First-principles data

MACE-MPA-0 (machine-learned potential) predicts that chalcopyrite CdGeAs2 in I-42d (-0.75% biaxial strain in the (001) plane) has an E(ε) − E(0) of 0.579 meV atom⁻¹ and an average in-plane normal stress (+ tensile, − compressive) of -0.469 GPa.

r2SCAN+rVV10 predicts that a two-dimensional structure of FePS₄ (fixed NiPS₄ cell) has a net spin moment of 0.17 μB per atom.

DFT (PBEsol) predicts that MnVBa₃O₈ in R3m, no. 160 (fixed Sr₃VMnO₈ cell) has a maximum site-projected spin moment of 1.544 Bohr magnetons.

DFT (PBE) predicts that Cu₂NiIr in Pmm2, no. 25 has an average volume per atom of 12.5 Å3/atom.

In experiments on HfGeO4 (I41/a), the volume is 10.34 Å³/atom (diffraction). MACE-MPA-0 (machine-learned potential) gives HfGeO₄ in Pnc2, no. 30 (remark: doubtful: it relaxed to a cell whose proportions differ from the given one's by over 8%) an average volume per atom of 10.4 Å3/atom.

In the lab, TiBaO3 (P4mm) at ambient pressure shows a smallest direct gap of 3.05 eV (298 K, optical absorption). HSE06 hybrid DFT predicts that orthorhombic TiBaO₃ (at a pressure of 3 GPa) has a calculated smallest valence-to-conduction band gap at the same k-point of 4.118 eV.

DFT (PBEsol) gives Hf₂BiKO₆ in Amm2, no. 38 ((100)-plane biaxial strain: +1.5%, cell clamped out of plane) an avg. NN distance r_NN of 2.138 angstrom, a smallest first-neighbour distance of hafnium of 2.020 angstrom and a distance from hafnium to the furthest atom in its first coordination sphere of 2.184 angstrom.

DFT (PBEsol) predicts that IrPtGeSi in Pm, no. 6 has a ΔE_f of -0.62 eV/atom.